## HfIrGe (P63mc), (11-20) face, film thickness 10.6 Å
HSE results
computed VBM–CBM gap: 0.00 eV
experiment: bulk HfIrGe (Pnma): band gap = 0 eV (a metal, no gap)

## TiTaSb (I4/mmm), (100) face, film thickness 4.0 Å
HSE results
remark: doubtful: it includes the strain energy of another functional's geometry
surface energy per unit area: 1.81 J m-2

## Ca2Al2O5 (Ima2), Pt substitutional on Ca (Pt(Ca)), 1 of 8 replaced
evGW0@r2SCAN results
computed largest spacing between adjacent energy levels near the Fermi level: 4.768 eV
computed electronic gap between occupied and empty levels: 4.768 eV

## Rh8Pt (I4/mmm)
TM results
remark: doubtful: it includes the strain energy of another functional's geometry
formation energy per atom: -0.01 eV atom⁻¹

## Ti5Ru3CoCu3 (P4mm), neutral vacancy on the Ru sublattice (V(Ru)) (site 2 of 3), 48-atom cell, μi = μi(pure element)
r²SCAN results
ΔEf: 1.80 eV

## delafossite AgInO2 (R-3m), Tl substitutional on In (Tl(In)), 1 of 7 replaced
GGA-PBEsol results
computed electronic gap between occupied and empty levels: 0.050 eV

## AuCuNi3Sn2 (Cm)
GGA-PBEsol results
V/N: 15.5 Å³ per atom

## ordered Hf0.75Zr0.25S1.75Se0.25 (P3m1), I substitutional on S (I(S)) (site 1 of 7), 1 of 28 replaced
DD-RSH-CAM results
remark: doubtful
total magnetization of the cell: 0.500 μB
largest atomic spin magnetic moment: 0.064 μB

## Ta2Nb7 (C2/m), (010) face, film thickness 9.3 Å
HISS results
computed VBM–CBM gap: 0.00 eV

## MgTl2Cl4 (C2/m), (100) face, film thickness 11.6 Å
HISS results
electron affinity χ: 2.75 eV

## PdNi6 (R-3m), (11-20) face, film thickness 3.8 Å
r²SCAN results
surface energy per unit area: 2.19 J m-2

## CsKMg2SbAs (Imm2)
r²SCAN results
formation energy per atom: -0.78 eV atom⁻¹